{"compound": "CaAg2Se2", "space_group": "#164", "method": "revTPSS", "volume [Å³/atom]": 22.8}
{"compound": "ZrVRu2", "space_group": "#123", "method": "r2SCAN+SOC", "volume [Å³/atom]": 15.3}
{"compound": "BaAuCdGe2", "space_group": "I-4m2", "method": "r2SCAN", "volume [Å³/atom]": 23.7}
{"compound": "Ba2CaAu", "space_group": "Amm2", "method": "PBEsol", "volume [Å³/atom]": 41.7}
{"compound": "SrCaPt3Zn", "space_group": "#160", "method": "HSE12s", "volume [Å³/atom]": 19.3}
{"compound": "CaYPt4Zn2", "space_group": "#187", "method": "N12", "volume [Å³/atom]": 18.5}
{"compound": "MgAg2SnTe4", "space_group": "#82", "system": "+2.4% uniaxial strain along [100]", "method": "WC", "volume [Å³/atom]": 33.5}
{"compound": "chalcopyrite MgSiP2", "space_group": "#122", "method": "r2SCAN", "volume [Å³/atom]": 20.8, "measured": "volume = 20.65 Å³/atom (diffraction)"}
{"compound": "Al4GeHfO10", "space_group": "#38", "system": "at 10 GPa", "method": "r2SCAN+D3(BJ)-ATM", "volume [Å³/atom]": 9.9}
{"compound": "Ba2IrCu", "space_group": "#160", "system": "at 1 GPa", "method": "SOGGA11", "volume [Å³/atom]": 36.7}
{"compound": "GeSb2Te4", "space_group": "#160", "system": "-2% biaxial strain in the (0001) plane", "method": "rev-vdW-DF2", "volume [Å³/atom]": 31.0}
{"compound": "Co4MnFe3", "space_group": "#229", "method": "HSE06", "volume [Å³/atom]": 11.8}
{"compound": "Pd2PtSn", "space_group": "#123", "method": "vdW-DF2", "volume [Å³/atom]": 18.8}
{"compound": "PdTl2F6", "space_group": "Fm-3m", "method": "LDA", "volume [Å³/atom]": 15.5}
{"compound": "LuCuSi", "space_group": "#186", "system": "+1% biaxial strain in the (0001) plane", "method": "r2SCAN", "volume [Å³/atom]": 17.2, "measured": "unstrained LuCuSi (P63/mmc): volume = 17.33 Å³/atom (diffraction)"}
{"compound": "V5Al", "space_group": "#65", "system": "at 20 GPa", "method": "LDA", "volume [Å³/atom]": 11.8}
{"compound": "Ag2GeS3", "space_group": "Cmc21", "method": "r2SCAN", "volume [Å³/atom]": 22.4, "measured": "volume = 22.06 Å³/atom (diffraction)"}
{"compound": "Na2Li2SnO4", "space_group": "#12", "system": "+1.5% uniaxial strain along [100]", "method": "PBEsol", "volume [Å³/atom]": 12.0}
{"compound": "HfNiSi", "space_group": "#129", "method": "AM05", "volume [Å³/atom]": 14.4}
{"compound": "ZrNbSiC", "space_group": "#187", "method": "HSE06", "volume [Å³/atom]": 14.7}
{"compound": "SnSiO4", "space_group": "#65", "method": "LDA", "volume [Å³/atom]": 9.7}
{"compound": "RuPd5", "space_group": "#189", "system": "+1.5% uniaxial strain along [11-20]", "method": "r2SCAN", "volume [Å³/atom]": 14.7}
{"compound": "Si3C", "space_group": "C2/m", "method": "HSE06", "volume [Å³/atom]": 14.9}
{"compound": "NbVN", "space_group": "#129", "method": "r2SCAN+SOC", "volume [Å³/atom]": 11.6}
{"compound": "MoBr6", "space_group": "#148", "system": "at 4 GPa", "method": "sX-LDA", "volume [Å³/atom]": 23.8}
{"compound": "HgZn5S4Se2", "space_group": "#156", "method": "PBEsol", "volume [Å³/atom]": 21.2}
{"compound": "Y2Sc2Se3S", "space_group": "#6", "system": "-1% biaxial strain in the (001) plane", "method": "PBEsol", "volume [Å³/atom]": 20.5}
{"compound": "Pd8Ag", "space_group": "#139", "method": "HSE06", "volume [Å³/atom]": 15.2}
{"compound": "Cs3TaSeTe3", "space_group": "R3m", "method": "r2SCAN", "volume [Å³/atom]": 47.6}
{"compound": "MgMnNi4Au2N2", "space_group": "#139", "system": "-1% biaxial strain in the (100) plane", "method": "HSE03", "remark": "not the ground state; doubtful", "volume [Å³/atom]": 12.0}
{"compound": "LaYPdZn", "space_group": "#216", "method": "AM05", "volume [Å³/atom]": 22.7}
{"compound": "Mg3CdSe2Te2", "space_group": "#160", "method": "PBEsol", "volume [Å³/atom]": 30.0}